DFT results

With GFN1-xTB (tight binding), we obtain for Si<sub>3</sub>GeSn<sub>2</sub> (space group I-4m2) (at 2 gigapascals) a cell volume per atom of 25.1 Å3/atom.

Calculations on ScInO<sub>3</sub> (space group R32) with MACE-MPA-0 (machine-learned potential) yield a cell volume per atom of 12.6 Å3/atom.

Calculations on HgBe<sub>3</sub>S<sub>2</sub>Se<sub>2</sub> (space group Pmm2) ((010) plane strained biaxially by -2%) with PET-OMAD-S (machine-learned potential) yield a cell volume per atom of 17.4 Å3/atom.

With PBE+D3(BJ)+SOC, we obtain for KNaSe (space group F-43m) a cell volume per atom of 31.2 Å3/atom. As measured, KNaSe (Pnma) has a volume of 28.00 Å³/atom (diffraction).